{"compound": "cubic CdCsCl3", "method": "hybrid DFT (HSE06)", "calculated Eg^dir [eV]": 3.856, "experiment": "CdCsCl3 (P63/mmc): optical gap 4.75 eV (optical absorption)"}
{"compound": "TaScCa2O6", "space_group": "P4/mmm", "method": "DFT (PBEsol)", "calculated Eg^dir [eV]": 2.839}
{"compound": "AgCuZnGeTe4", "space_group": "I-4", "method": "hybrid DFT (HSE06)", "remark": "doubtful", "calculated Eg^dir [eV]": 0.420}
{"compound": "Sn2Ge2SSe3", "space_group": "Pm", "system": "+2% biaxial strain in the (001) plane", "method": "rVV10", "calculated Eg^dir [eV]": 0.937}